{"formula": "CsGeI3", "sg": "R3m", "xc": "r²SCAN", "mean atomic volume [Å³ per atom]": 45, "measured": "volume = 42.79 Å³/atom (293 K, diffraction)"}
{"formula": "EuSeO3", "sg": "P-1", "xc": "the free ion's multiplets", "μ_eff (free f ion, 300 K) [μ_B]": 7.9}
{"formula": "NaEu2BiO6", "sg": "R3", "xc": "r²SCAN+rVV10", "E_form [eV atom⁻¹]": -2.2}
{"formula": "V2Ni3Be", "sg": "P63/mmc", "xc": "r²SCAN", "shear modulus [GPa]": 108, "Young's modulus [GPa]": 274}
{"formula": "CsTlY2Te4", "sg": "P2/m", "xc": "r²SCAN+rVV10", "mean atomic volume [Å³ per atom]": 37}
{"formula": "LaCo3Ni2", "sg": "P6/mmm", "xc": "r²SCAN", "ρ_calc [g/cm³]": 8.39, "E_coh [eV atom⁻¹]": 4.61, "density of states at the Fermi level [per eV per atom]": 0.902}
{"formula": "stannite Cu2CdSiTe4", "sg": "I-42m", "xc": "r²SCAN", "E_form [eV atom⁻¹]": -0.2}
{"formula": "Ba6YCu3", "sg": "P-3m1", "xc": "r²SCAN", "mean atomic volume [Å³ per atom]": 44}
{"formula": "CsRbO", "sg": "R3m", "xc": "AFQMC on cohesion (with the RPA's size correction)", "auxiliary-field QMC cohesive energy E_coh [eV atom⁻¹]": 2.51, "fraction of the cohesive energy due to electron correlation [%]": 66}
{"formula": "MnPt", "sg": "P4/mmm", "xc": "r²SCAN", "bulk modulus [GPa]": 182}
{"formula": "AuInTe2", "sg": "Ibam", "xc": "GGA-PBEsol", "E_form [eV atom⁻¹]": -0.2}
{"formula": "RbCu2I3", "sg": "Cmcm", "xc": "r²SCAN", "mean atomic volume [Å³ per atom]": 35}